{"formula": "GeO₄Si", "sg": "C2, monoclinic", "case": "at 6 GPa", "xc": "DFT-PBEsol", "lattice constant a [Å]": 4.531, "lattice constant b [Å]": 8.661, "lattice constant c [Å]": 7.919, "density [g/cm³]": 3.520, "mean distance to the nearest neighbour [Å]": 1.641, "shortest distance from Si to its first shell of neighbours [Å]": 1.601}
{"formula": "cubic perovskite CsCaBr3", "sg": "Pm-3m", "xc": "DFT-r2SCAN", "lattice constant a [Å]": 5.714, "density [g/cm³]": 3.673, "mean distance to the nearest neighbour [Å]": 3.094, "measured": "a = 5.69 Å; CsCaBr3 (Pm-3m): density = 3.72 g/cm³ (Eu2+-doped)"}
{"formula": "AgZn2GaO4", "sg": "P2/m", "case": "-1.2% uniaxial strain along [001]", "xc": "DFT-PBEsol", "lattice constant a [Å]": 5.405, "lattice constant b [Å]": 2.961, "lattice constant c [Å]": 6.168, "density [g/cm³]": 6.870, "mean distance to the nearest neighbour [Å]": 2.005, "shortest distance from Ga to its first shell of neighbours [Å]": 1.985}
{"formula": "CuLaOSe", "sg": "P4/nmm, tetragonal", "case": "+1% biaxial strain in the (001) plane", "xc": "DFT-PBE", "lattice constant a [Å]": 4.115, "lattice constant c [Å]": 8.753, "density [g/cm³]": 6.664, "mean distance to the nearest neighbour [Å]": 2.461, "shortest distance from Se to its first shell of neighbours [Å]": 2.532, "longest distance from Se to its first shell of neighbours [Å]": 2.532, "measured": "unstrained CuLaOSe (P4/nmm): a = 4.067, c = 8.797 Å (powder, X-ray diffraction)"}
{"formula": "Fe₂MnO₄", "sg": "Fd-3m, cubic", "xc": "DFT-PBEsol", "lattice constant a [Å]": 8.134, "density [g/cm³]": 5.692, "mean distance to the nearest neighbour [Å]": 1.935, "measured": "a = 8.5 Å (spinel, 293 K), density = 4.99 g/cm³ (jacobsite, X-ray density)"}
{"formula": "Co₂₂ErSmTa₂", "sg": "Cm, monoclinic", "xc": "DFT-PBE", "lattice constant a [Å]": 11.85, "lattice constant b [Å]": 4.671, "lattice constant c [Å]": 11.85, "β of the conventional cell [°]": 90.20}
{"formula": "CrO₄Ta", "sg": "Cmmm, orthorhombic", "case": "-2% biaxial strain in the (001) plane", "xc": "DFT-PBE", "lattice constant a [Å]": 6.389, "lattice constant b [Å]": 6.507, "lattice constant c [Å]": 3.113, "density [g/cm³]": 7.619, "mean distance to the nearest neighbour [Å]": 1.970, "shortest distance from Ta to its first shell of neighbours [Å]": 1.960}
{"formula": "CdGdZn₁₀", "sg": "Imma, orthorhombic", "xc": "PBE+U", "lattice constant a [Å]": 10.66, "lattice constant b [Å]": 10.79, "lattice constant c [Å]": 7.015}
{"formula": "AuNa₂P", "sg": "Cmcm, orthorhombic", "case": "-0.5% uniaxial strain along [001]", "xc": "DFT-PBE", "lattice constant a [Å]": 8.749, "lattice constant b [Å]": 6.804, "lattice constant c [Å]": 5.935, "density [g/cm³]": 5.150, "mean distance to the nearest neighbour [Å]": 2.674, "shortest distance from P to its first shell of neighbours [Å]": 2.409}
{"formula": "Al4B2N3P3", "sg": "P3m1", "xc": "rev-vdW-DF2", "lattice constant a [Å]": 3.020, "lattice constant c [Å]": 18.85, "density [g/cm³]": 2.950, "mean distance to the nearest neighbour [Å]": 1.963}
{"formula": "monoclinic Ba₂BiO₆Ta", "xc": "DFT-PBEsol", "lattice constant a [Å]": 10.40, "lattice constant b [Å]": 6.009, "lattice constant c [Å]": 6.088, "density [g/cm³]": 8.128, "mean distance to the nearest neighbour [Å]": 2.160, "β of the conventional cell [°]": 125.2}
{"formula": "AuAg3In4", "sg": "P3m1", "case": "+2.4% uniaxial strain along [0001]", "xc": "DFT-PBEsol", "lattice constant a [Å]": 3.178, "lattice constant c [Å]": 18.55, "density [g/cm³]": 10.03, "mean distance to the nearest neighbour [Å]": 2.897, "shortest distance from In to its first shell of neighbours [Å]": 2.887, "longest distance from In to its first shell of neighbours [Å]": 3.306}